IrTe2 (C2/m): calculated and measured properties

Resistivity at 300 K
- calculated, r²SCAN: 30 μΩ cm
- calculated, PBEsol + SOC: 31 μΩ cm
- experiment: 120 μΩ cm (polycrystal, 300 K, PPMS resistivity)

Debye temperature
- calculated, r²SCAN: 261 K
- experiment: 240 K (polycrystal, calorimetric, low-temperature specific heat)

Band gap
- calculated, LDA (VWN): 0.00 eV
- calculated, TPSS: 0.00 eV
- calculated, r2SCAN+rVV10: 0.00 eV
- calculated, LDA: 0.00 eV
- calculated, RPBE: 0.00 eV
- calculated, optB88-vdW: 0.00 eV
- calculated, PW91: 0.00 eV
- calculated, r²SCAN: 0.00 eV
- calculated, WC: 0.00 eV
- calculated, GGA-PBEsol: 0.00 eV
- calculated, rSCAN: 0.00 eV
- calculated, AM05: 0.00 eV
- calculated, GGA-PBE: 0.00 eV
- calculated, PBE+D3(BJ): 0.00 eV
- experiment: 0 eV (a metal, no gap)